* Cu2InAlO4 (space group C2/m, #12), neutral In monovacancy, under -0.5% of biaxial strain in the (001) plane (on the ordered crystal's own axes), 32-atom cell, from the pure elements: MACE-MPA-0 (machine-learned potential) formation enthalpy 3.1 eV
* trigonal Te (space group P3221): PBEsol volume 32 Å³ per atom; vs measured: volume = 33.77 Å³/atom (diffraction)
* pyrite-type zinc diselenide, (110) facet, 6.6 Å film: PBEsol specific surface energy 0.5 J/m2
* TiO2 (space group P6222): PBEsol volume 20 Å³ per atom; vs measured: TiO2 (P42/mnm): volume = 10.39 Å³/atom (300 K, diffraction)
* LiAlS2 (lithium aluminum disulfide) (space group P3m1, #156), (11-20) facet, 5.6 Å film: PBE (remark: doubtful: it includes the strain energy of another functional's geometry) specific surface energy 0.3 J/m2
* B2 TiZn, In at the Ti position, 1 in 16: PET-OMat-S (machine-learned potential) substitution energy E_sub 0.8 eV
* monoclinic InGaO3 (space group C2/m, #12), (001) facet, 17.7 Å film: r²SCANh IP 7.3 eV
* CdO (cadmium monoxide) (space group Fm-3m, #225), F at the O position, 1 in 16: vdW-DF-C09 (remark: doubtful: it includes the strain energy of another functional's geometry) substitution energy E_sub -1.1 eV
* tetragonal copper monoiodide, isolated sheet, 1 layer: PBEsol+D3(BJ) theoretical minimum direct energy gap 2.080 eV; vs measured: bulk CuI (sphalerite, F-43m): band gap = 2.95 eV (298 K, direct)
* Li2CuW2O8 (space group P-1, #2): revTPSS largest on-site spin moment 0.626 μB; vs measured: ordered moment = 0.65 μB (for Cu, 1.5 K, neutron powder diffraction)
* NbC (columbium carbide) (space group P6_3/mmc, #194), (10-10) facet, 5.4 Å film: PBEsol ⟨dNN⟩ 2.134 angstrom, vertical distance between the film's topmost and bottommost nuclei 3.841 angstrom, shortest nearest-neighbor distance 2.119 angstrom
* TaSiC2 (space group P3m1, #156): PET-OMat-S (machine-learned potential) formation enthalpy 0.1 eV atom⁻¹
* GaInSb2 (space group P3m1, #156): SevenNet-l3i5 (machine-learned potential) formation enthalpy -0.1 eV atom⁻¹
* CdZn3O4 (space group P3m1, #156): SevenNet-l3i5+D3(BJ) (machine-learned potential) volume 13 Å³ per atom
* Al4Ga2TeSe5, sheet: PBE (remark: doubtful) conduction band minimum below the vacuum level 4.0 eV
* CoAg (space group P63/mmc): PET-OMat-S (machine-learned potential) volume 15 Å³ per atom